First-principles data

formula & space group & system & lab value & theory & calculated band gap [eV] \\
\hline
KMo2S6 & Fd-3m & - & - & PBE & 0.00 \\
La1 O3 Sc1 & No. 156 & at 4 GPa & La1 O3 Sc1 (Pnma) at ambient pressure: band gap = 6.0 eV (onset of optical conductivity) & AM05 & 3.60 \\
GeSi2O6 & C2 & - & - & PBE0@PBE & 7.27 \\
CdI2-type HfS$_{2}$ & - & +1.5% biaxial strain in the (0001) plane & unstrained HfS2 (1T layered, P-3m1): band gap = 2.0 eV & GW (G0W0 from PBE) & 1.93 \\
Ge1 Pd1 & No. 62 & on the lattice of NiGe & - & RPBE & 0.00 \\
Ge3 Si1 & No. 156 & -0.75% biaxial strain in the (0001) plane & - & PBEsol & 0.22 \\
InAlN2 & Cm & - & Al0.5In0.5N (alloy, wurtzite, P63mc): optical gap = 2.56 eV (film, sputtered on sapphire, degenerate n-type 10^20-10^21 cm-3, Burstein-Moss shifted) & HSE06+D3(BJ) & 2.52 \\
Pb2Si & Imm2 & at 4 GPa & - & PBEsol+D3(BJ) & 0.00 \\